Formula, Symmetry, Case, Functional, Remark, Result, expt.
C10H2F4O2Te, P-1, -, rVV10, -, lowest optical phonon frequency at Γ (imaginary shown as negative) 38.80 cm⁻¹, -
La2YMn4Sn4, Immm, -, SevenNet-0 (machine-learned potential), not the ground state, volume per atom 23.6 Å³ per atom, -
CsYMnCl6, P-31m, -, HSE06, -, calculated energy band gap 2.65 eV, -
Ag4TeS5, I4/m, at a pressure of 5 GPa, r²SCAN, -, mean density of states in a window of roughly ±0.2 eV centred on E_F 0.441 states/eV per atom, -
Ta2W2S7Te, P3m1, -, rev-vdW-DF2, -, formation energy from the elements -0.94 eV atom⁻¹, -
Hg2Cd3S4Te, R3m, -, LAK, -, calculated energy band gap 0.00 eV, -
Na2ThP2, P-3m1, -, r²SCAN, -, volume per atom 24.6 Å³ per atom, -
AlB2-type niobium diboride, P6/mmm, -, PET-OMat-S (machine-learned potential), -, stiffness matrix element C44 214.6 GPa; Poisson's ratio from the Hill-averaged bulk and shear moduli 0.193; longitudinal sound speed in the polycrystalline material 8.871 km s⁻¹; transverse elastic wave velocity in the polycrystal 5.471 km s⁻¹; Debye temperature derived from elastic moduli 853.0 K, "Debye temperature = 846 K (polycrystal, calorimetric, low-temperature specific heat)"
Ba5Sr3Ca2Zn2, Imm2, -, r²SCAN, -, formation energy from the elements -0.05 eV atom⁻¹, -
fcc nickel, -, uniaxial strain ε = -1.5% along [111], TPSS, -, magnetic moment 0.64 μB/atom, unstrained Ni (Fm-3m): saturation moment per atom = 0.6 μB (bulk)
PbSnO3, Fd-3m, -, LDA, -, volume per atom 14.6 Å³ per atom, volume = 15.39 Å³/atom (diffraction)
Cr3B4, Immm, -, r²SCAN, -, volume per atom 7.9 Å³ per atom, volume = 8.20 Å³/atom (diffraction)
Ba2Zn2AsSbF2, P4mm, -, PET-MAD-S 1.6 (machine-learned potential), -, volume per atom 22.8 Å³ per atom, -
SrLiSn, P-6m2, -, HSE06, -, calculated energy band gap 0.00 eV, -
YLuAl2O6, P-3m1, uniaxial strain ε = +2% along [1-100], revTPSS, -, volume per atom 11.5 Å³ per atom, -
C16H11BrO, P2_1/c, at a pressure of 1 GPa, PET-OMat-S+D3(BJ) (machine-learned potential), -, volume per atom 9.5 Å³ per atom, "C16H11BrO (P21/c) at ambient pressure: volume = 10.64 Å³/atom (153 K, diffraction)"
Cs4RbKAs2, P-6m2, -, HSE06, -, volume per atom 46.0 Å³ per atom, -
Hf4N2O5, I4cm, -, PBEsol, -, stiffness matrix element C33 437.4 GPa; stiffness matrix element C44 96.84 GPa; Poisson's ratio from the Hill-averaged bulk and shear moduli 0.285; longitudinal sound speed in the polycrystalline material 6.068 km s⁻¹; transverse elastic wave velocity in the polycrystal 3.330 km s⁻¹; Debye temperature derived from elastic moduli 489.1 K, -
Ir4Sb4SeS3, R3, -, PBEsol, -, formation energy from the elements -0.52 eV atom⁻¹, -
In5AlAs2P4, P1, +1% equibiaxial strain in (010), HSE06, -, calculated minimum direct band gap 1.385 eV; directionally averaged hole effective mass (harmonic mean) 0.223 mₑ; strain energy 1.845 meV per atom; average in-plane stress (tensile positive) 1.149 GPa, -
cytosine monohydrate (C4H7N3O2), -, -, rMS-RPBEl, -, directionally averaged hole effective mass (harmonic mean) 5.252 mₑ, -
PdCoO2 delafossite, -, "+2% strain along [0001], no Poisson relaxation", r2SCAN+SOC, -, calculated energy band gap 0.00 eV, "unstrained PdCoO2 (delafossite, R-3m): band gap = 0 eV (metallic, no gap)"
TiCoCuIr, F-43m, -, LDA, -, volume per atom 12.4 Å³ per atom, -
BaIr2Ga5, Immm, [001]–[100] shear strain: +4.5%, TM, -, calculated energy band gap 0.00 eV, -
Cs2PdTe2, Immm, -, WC, -, formation energy from the elements -0.91 eV atom⁻¹, -
rocksalt cadmium(II) oxide, -, -, v2-sregTM, -, mean density of states in a window of roughly ±0.2 eV centred on E_F 0.208 states/eV per atom; Fermi velocity averaged over the Fermi surface 2.156 10⁵ m/s, -
TiPt8, I4/mmm, -1% uniaxial strain along [001], r²SCAN, -, volume per atom 15.2 Å³ per atom, unstrained TiPt8 (I4/mmm): volume = 14.96 Å³/atom (diffraction)
IrCuAl2, Cmme, uniaxial strain ε = -2.4% along [010], r²SCAN, -, distance from aluminum to the furthest atom in its first coordination sphere 3.134 Å; average transverse strain 0.602 %, -
SrO4 (strontium superoxide), C2/c, [100]–[010] shear strain: +1.2%, r²SCAN, -, mean density of states in a window of roughly ±0.2 eV centred on E_F 1.023 states/eV per atom; strain energy 0.110 meV per atom; shear stress 0.268 GPa, -
Hf3Pt, Pm-3n, -, r2SCAN-L, -, volume per atom 19.6 Å³ per atom, -
BaSrS2O8, P-3m1, -, r²SCAN, -, cell parameter a 5.406 Å; c-axis length 8.014 Å; density 3.414 g/cm^3; mean distance to the closest neighbouring atom 1.671 Å, -
Hf6ZrTiN2, P4/mmm, -, HSE06, -, volume per atom 18.0 Å³ per atom, -